Simulation summary

Ti3NbN4 in Pm-3m
functional: PBEsol
average volume per atom: 9.6 Å³/atom

tetragonal Hf₂Ge in I4/mcm, tetragonal, under 9 GPa
functional: PBEsol
ρλ along the c-axis: 10.46 10⁻¹⁶ Ω m²

MgZnSe2 in R-3m
functional: r2SCAN+rVV10
remark: doubtful
orientationally averaged effective hole mass (harmonic average): 0.542 m0

Ba2SrAl3Ge3H3 in R3
functional: PBEsol
formation energy: -0.56 eV per atom

zincblende AlP in F4̄3m, cubic, under uniaxial strain of +0.8% in the [001] direction
functional: LDA
orientationally averaged effective hole mass (harmonic average): 0.346 m0
total energy per atom referenced to zero strain: 0.335 meV per atom
uniaxial normal stress (compression negative): 0.699 GPa

rhombohedral IrF₃ in R3̄c, rhombohedral
functional: PBE
computed Eg^dir: 1.106 eV

rhombohedral LaAlO3 in R-3c, at 6 GPa
functional: r2SCAN
average volume per atom: 10.6 Å³/atom
observed: LaAlO3 (R-3c) at ambient pressure: volume = 11.05 Å³/atom (diffraction)

tetragonal AlB₂P₂As in I4̄m2, tetragonal
functional: PET-OMAD-S (machine-learned potential)
bulk modulus K: 121 GPa

rutile SnO₂, under 12 GPa
functional: PBE
orientationally averaged effective hole mass (harmonic average): 1.357 m0

NaCl-type LaP, under 8 GPa
functional: WC+SOC
average DOS within approximately ±0.2 eV of the Fermi level: 0.129 states/eV per atom

hexagonal BN in P6₃/mmc, hexagonal
functional: rev-vdW-DF2
ΔE relative to the ZB phase: 1770 meV per atom

antifluorite K₂O
functional: PET-OMAD-S (machine-learned potential)
bulk modulus K: 31 GPa